formula & symmetry & case & method & remark & result & expt. \\
\hline
Cu$_4$In$_2$La & #139 & keeping the LaPd$_4$In$_2$ lattice & AM05 & - & electronic DOS in a window of about ±0.2 eV centered on the Fermi energy 0.388 states/eV per atom & - \\
CsI$_3$K$_2$ & #164 & - & r2SCAN meta-GGA & - & orientationally averaged effective hole mass (harmonic average) 1.361 m_e & - \\
AgAuCdGeTe₄ & I4̄ & - & GAM & - & formation energy per atom -0.15 eV atom⁻¹ & - \\
In$_3$S$_6$Sc$_2$Y & #12 & - & r2SCAN meta-GGA & - & volume 23.7 Å³/atom & - \\
Cd$_2$Mg$_3$Te$_6$Zn & #1 & - & GGA-PBEsol & - & B$_0$ 40 GPa & - \\
Hg$_3$STe$_3$Zn & #160 & -1.2% isotropic strain within the (11-20) plane & DFT-LDA & - & volume 29.3 Å³/atom & - \\
Ag$_2$Si & #166 & keeping the Li$_2$Si lattice & HISS & - & calculated band gap E$_g$ 0.00 eV & - \\
IrMoPtW & #47 & - & r2SCAN meta-GGA & without LO-TO splitting & top zone-centre optical mode 189 cm⁻¹ & - \\
Li2GaAlSe2S2 & C2 & - & GGA-PBEsol & - & Debye temperature (elastic) 292.1 K & - \\
ordered Sc$_{0.5}$In$_{0.5}$N & #10 & - & HSE06 hybrid DFT & - & calculated band gap E$_g$ 2.69 eV & - \\
Al$_2$GaN$_4$Sc & #156 & - & GGA-PBEsol & without LO-TO splitting & top zone-centre optical mode 760 cm⁻¹ & - \\
AsCdISr & #166 & -2% isotropic strain within the (0001) plane & PET-OMat-S+D3(BJ) (machine-learned potential) & - & volume 31.1 Å³/atom & - \\
Bi$_3$Ga$_2$In & #119 & - & GGA-PBEsol & - & second-order elastic constant C$_{33}$ 55.52 GPa; second-order elastic constant C$_{44}$ 22.54 GPa; ν (Hill average) 0.309; longitudinal sound velocity v$_l$ (polycrystalline) 2.945 km/s; shear sound speed (polycrystalline) 1.548 km/s; Debye temperature (elastic) 159.5 K & - \\
CaAlSiO4F & C2/c & - & mBEEF & - & formation energy per atom -3.45 eV atom⁻¹ & formation enthalpy -2733 kJ/mol, or -3.541 eV/atom (298.15 K, thermodynamic retrieval using the calorimetric entropy) \\
S$_4$Se$_2$Sn$_3$ & #12 & - & mBEEF & doubtful & m$_e$* 0.45 m_e & - \\
CScY & #10 & +1.6% [010] uniaxial strain & r2SCAN meta-GGA & without LO-TO splitting & top zone-centre optical mode 542 cm⁻¹ & - \\
copper aluminum oxide (CuAlO$_2$) & #33 & - & HSE06 hybrid DFT & - & volume 11.1 Å³/atom & CuAlO2 (R-3m): volume 10.04 Å³/atom (diffraction) \\
CaMg$_5$Se$_6$ & #12 & under 2 GPa & r2SCAN meta-GGA & - & low-frequency dielectric constant 15.5 & - \\
chromium monoboride (CrB) & #63 & +3.6% shear, axes [100] and [010] & rev-vdW-DF2 & - & electronic DOS in a window of about ±0.2 eV centered on the Fermi energy 0.685 states/eV per atom; Fermi velocity averaged over the Fermi surface 3.307 10⁵ m/s; elastic strain energy 7.259 meV/atom; shearing stress (τ) 7.815 GPa & - \\
alpha-PbO2-type germanium dioxide & - & +3.6% shear, axes [001] and [010] & rigid-ion Morse (force field) & without LO-TO splitting & top zone-centre optical mode 941 cm⁻¹ & unstrained GeO2 (rutile-type, P42/mnm): highest zone-centre phonon 873 cm⁻¹ (300 K, micro-Raman spectroscopy) \\
CsNaCdSe2 & I-4m2 & - & HSE06 hybrid DFT & - & calculated minimum direct band gap 2.244 eV & - \\
LuSe$_4$Ta & #13 & -3% [010] uniaxial strain, lateral dimensions fixed & GGA-PBEsol & without LO-TO splitting & top zone-centre optical mode 275 cm⁻¹ & - \\
MoS$_3$SeW & #156 & - & GFN1-xTB (tight binding) & doubtful: it relaxed to a cell whose proportions differ from the given one's by over 8% & volume 17.7 Å³/atom & - \\
GeK$_2$MgO$_4$ & #82 & - & HSE06 hybrid DFT & - & calculated band gap E$_g$ 5.44 eV & - \\